Computed values

A15 Mo3Pt, uniaxially strained by -2.4% along [111] / MACE-MPA-0 (machine-learned potential) / energy relative to the unstrained cell 4.326 meV/atom / uniaxial stress, positive in tension -3.744 GPa
gamma-N4Si3 [Fd-3m], biaxially strained by +1% in the (001) plane / PET-OMat-S (machine-learned potential) / volume 8.5 Å³/atom; vs expt.: unstrained N4Si3 (P63/m): volume 10.40 Å³/atom (295 K, diffraction)
InSbSe2Te, sheet / PBE / calculated band gap 0.00 eV
Al4PAs3 [Pmm2] / PBEsol / energy of formation -0.46 eV/atom
AlGaP2 [R3m], +1.2% [0001]/[1-100] shear strain / PBEsol / hole mass (harmonic mean over directions) 0.284 m_e / energy relative to the unstrained cell 0.361 meV/atom / shear stress 0.468 GPa
rock-salt SrS [Fm-3m], at 3 GPa / HSE06@PBE / calculated smallest direct gap 3.961 eV; vs expt.: SrS (NaCl type, Fm-3m) at ambient pressure: smallest direct gap 4.83 eV (single crystal, 2 K, direct gap at X point)
GeO4Si [Cmmm], uniaxially strained by -0.75% along [100] / GW (G0W0 from PBE) / calculated smallest direct gap 5.599 eV
In3AlGa2P6 [P31m] / HSE06@PBE / calculated smallest direct gap 1.554 eV
IMg2P [R3m] / r2SCAN (remark: doubtful: it includes the strain energy of another functional's geometry) / energy of formation -0.81 eV/atom
cubic O3Re, biaxially strained by +1% in the (110) plane / PET-OMat-S (machine-learned potential) / volume 13.8 Å³/atom; vs expt.: unstrained O3Re (Pm-3m): volume 13.02 Å³/atom (diffraction)
C5HfSi4 [P3m1] / PET-OMat-S (machine-learned potential) / energy of formation -0.14 eV/atom
O8TaTiZr2 [C2/m] / r2SCAN / largest spin moment on one atom 0.834 μB